First-principles data

When Nb (Im-3m) at ambient pressure is measured, the volume is 18.56 Å³/atom (diffraction). At the PBEsol level, Nb (P = 20 GPa) shows a cell volume per atom of 15.9 Å3/atom.
Measurements on TaGa3 (I4/mmm) find a volume of 16.05 Å³/atom (diffraction). At the LDA level, TaGa3 (Pm-3m) shows a cell volume per atom of 15.3 Å3/atom.
At the r2SCAN+D3(BJ) level, CuAu-ordered GaAs0.5P0.5 shows a cell volume per atom of 21.4 Å3/atom.
When unstrained Sc (P63/mmc) is measured, the volume is 24.97 Å³/atom (diffraction). At the PBEsol level, hcp Sc (uniaxially strained by -3% along [0001]) shows a cell volume per atom of 23.2 Å3/atom.